Calculated properties

crystal & space group & case & theory & remark & result & experiment \\
\hline
galenobismutite (PbBi₂S₄) & - & - & PBE0 & it relaxed far from the starting structure & isotropic shear modulus 18.1 GPa; isotropic Young's modulus 44.7 GPa; isotropic Poisson's ratio 0.235; elastic constant C11 34.3 GPa; elastic constant C12 14.8 GPa; elastic constant C13 0.3 GPa & - \\
TbPO₄ & I4₁/amd, tetragonal & - & revPBE+D3 & - & elastic constant C33 348 GPa; elastic constant C44 70.9 GPa; elastic constant C66 14.3 GPa & - \\
NaCrSi₂O₆ & C2/c, monoclinic & - & B3LYP & - & computed least direct gap 5.01 eV & - \\
CsCl-type TmCd & Pm-3m & - & revPBE & - & lattice constant a 3.731 Å & a = 3.645 Å (diffraction) \\
hexagonal Sc₃In & P6₃/mmc, hexagonal & - & BLYP & - & longitudinal speed of sound 4.88 km/s; transverse speed of sound 2.78 km/s; Debye temperature 319 K & Debye temperature = 343 K (from elastic constants, sound velocity) \\
Ni₂Si & Pnma, orthorhombic & - & optB86b-vdW & - & elastic constant C33 335 GPa; elastic constant C44 53.0 GPa; elastic constant C66 66.2 GPa & - \\
KAg₂SbS₃ & P1̄, triclinic & - & vdW-DF2 & - & energy of formation -0.6 eV/atom & - \\
ScAg₂ & I4/mmm, tetragonal & - & PET-MAD (a learned potential that was trained on r²SCAN), at its own relaxed structure and not DFT's & - & volume 19 Å³/atom & - \\
IrS₂ & Pnma, orthorhombic & - & HSEsol & - & computed least direct gap 1.44 eV & optical gap = 0.9 eV (298 K) \\
Cr₃Si & Pm3̄n, cubic & - & optB86b-vdW & - & spin moment of Cr 0.00 μB & - \\
orthorhombic PtSi & Pnma, orthorhombic & - & rVV10 & - & energy of formation -0.5 eV/atom & formation enthalpy = -120 kJ/mol (298.15 K) \\
infinite-layer LaNiO₂ & - & - & LAK & - & energy of formation -2.5 eV/atom & - \\
bcc Ba & - & - & LAK & - & lattice constant a 5.158 Å & a = 5.02 Å (bcc, 298 K) \\
Tl₂TeBr₆ & P4/mnc, tetragonal & - & DFT-HSE06 & - & computed least direct gap 3.04 eV & optical gap = 2.06 eV (optical) \\
half-Heusler MnNiSb & F-43m & - & DFT-r2SCAN & - & energy of formation -0.4 eV/atom & - \\
spinel ZnSc₂S₄ & - & using the r²SCAN-relaxed structure & DD-r²SCANH with spin-orbit coupling & - & computed band gap 1.8 eV & optical gap = 2.1 eV (at 300 K, by optical measurement) \\